Calculated properties

Within r²SCAN, PbLa₂SnO₆ (R3) is found to have a calculated Eg (direct) of 3.264 eV.
Within HSE06, AlInGa₂Sb₃As (Cm) is found to have a calculated Eg (direct) of 0.798 eV and an orientationally averaged effective hole mass (harmonic average) of 0.111 m₀.
Within HSE06, CdGaSbTe (R3m) (+2.25% biaxial strain in the (0001) plane, other dimensions held) is found to have a calculated Eg (direct) of 0.340 eV, an energy relative to the unstrained structure of 10.22 meV atom⁻¹ and a mean in-plane stress σ∥ (positive = tensile) of 2.252 GPa.
YLuVAsO8 (I-4m2) was studied in HSE06, where its calculated Eg (direct) equals 5.046 eV.
YScO₃ (Imma) (at 5 GPa) was studied in r²SCAN0, where its calculated Eg (direct) equals 6.493 eV.
Ga₂AlN₃ (P3m1) (at 10 GPa) was studied in WC, where its calculated Eg (direct) equals 2.547 eV. When Ga2AlN3 (alloy, P63mc) is measured, the band gap is 4.09 eV (film, photoluminescence peak).
Within r²SCAN, 2H-WTe₂ (P6₃/mmc) (+0.8% uniaxial strain along [0001]) is found to have a calculated Eg (direct) of 1.090 eV.
C (Fd3̄m) (-1.5% uniaxial strain along [110]) was studied in GFN1-xTB (tight binding), where its calculated Eg (direct) equals 5.752 eV. When unstrained C (diamond, Fd-3m) is measured, the smallest direct gap is 7.3 eV (Γ25'v to Γ15c).
Within HSE06, SiGe (R3̄m) (+2% biaxial strain in the (11-20) plane) is found to have a calculated Eg (direct) of 1.241 eV.
Be₂CdZn₃Te₆ (P3m1) was studied in DD-PBE0+SOC, where its calculated Eg (direct) equals 1.824 eV.
ZrAgIn (F4̄3m) was studied in SCAN, where its calculated Eg (direct) equals 0.430 eV.
Within DSH, rocksalt PbTe is found to have a calculated Eg (direct) of 0.989 eV. Experimentally, it has a smallest direct gap of 0.32 eV (rocksalt, 300 K).
Within r²SCAN, AlB₇N₈ (P3m1) (+1% biaxial strain in the (0001) plane) is found to have a calculated Eg (direct) of 5.431 eV.
zincblende MgTe (-2% biaxial strain in the (111) plane) was studied in r²SCAN, where its calculated Eg (direct) equals 3.109 eV. Experiment gives unstrained MgTe (F-43m) a band gap of 3.5 eV (quoted in the Experimental column of Table 1).
Within HSE06, Tl2KGaF6 (Fm-3m) is found to have a calculated Eg (direct) of 5.955 eV.
Bi₄SOSe₂Cl₄ (Cm) (+4.5% uniaxial strain along [001]) was studied in LDA, where its calculated Eg (direct) equals 1.631 eV.
Within LDA, CdZn₄O₅ (R3m) (remark: doubtful: the gap is so narrow that the bands may be crossed or inverted) is found to have a calculated Eg (direct) of 0.140 eV.
MgAg2GeSSe3 (Cm) was studied in LDA (remark: doubtful: the gap is so narrow that the bands may be crossed or inverted), where its calculated Eg (direct) equals 0.117 eV.
Within HISS, MgZn2Se3 (Imm2) is found to have a calculated Eg (direct) of 3.222 eV.
Ag₂WS₄ (I4̄2m) (+2% uniaxial strain along [100]) was studied in DD-RSH-CAM, where its calculated Eg (direct) equals 3.023 eV.
Within LDA, CuAlSTe (Cc) is found to have a calculated Eg (direct) of 1.192 eV.
Pb₂ZnSSe₂ (P3m1) was studied in HSE06, where its calculated Eg (direct) equals 1.759 eV.
Within OFR2, CdBiO₂Cl (P2₁/m) is found to have a calculated Eg (direct) of 3.207 eV.
Within HISS, SnSiGe₂ (C2/m) is found to have a calculated Eg (direct) of 0.911 eV.
KLiBe₂P₂ (P3̄m1) was studied in HSE12s, where its calculated Eg (direct) equals 2.514 eV.
β-Mg₂V₂O₇ (-0.8% uniaxial strain along [100]) was studied in HSE06, where its calculated Eg (direct) equals 4.356 eV.
Within sX-LDA, Be₂ZnCdS₄ (Pm) (on the lattice of Be2ZnCdSe4) is found to have a calculated Eg (direct) of 2.612 eV.
Within DD-r²SCANH+SOC, MgLa₂SiO₆ (I4/m) (+2.4% biaxial strain in the (001) plane) is found to have a calculated Eg (direct) of 6.080 eV.
MgYNS (P4/mmm) was studied in HSE06, where its calculated Eg (direct) equals 1.976 eV.
LaLu₄AgS₈ (R3m) was studied in r²SCAN, where its calculated Eg (direct) equals 2.310 eV.
In₂AlGaB₂P₆ (P1) was studied in LDA, where its calculated Eg (direct) equals 0.677 eV.
Y₂ScInN₄ (P4mm) (+2% biaxial strain in the (001) plane) was studied in r²SCAN, where its calculated Eg (direct) equals 0.901 eV.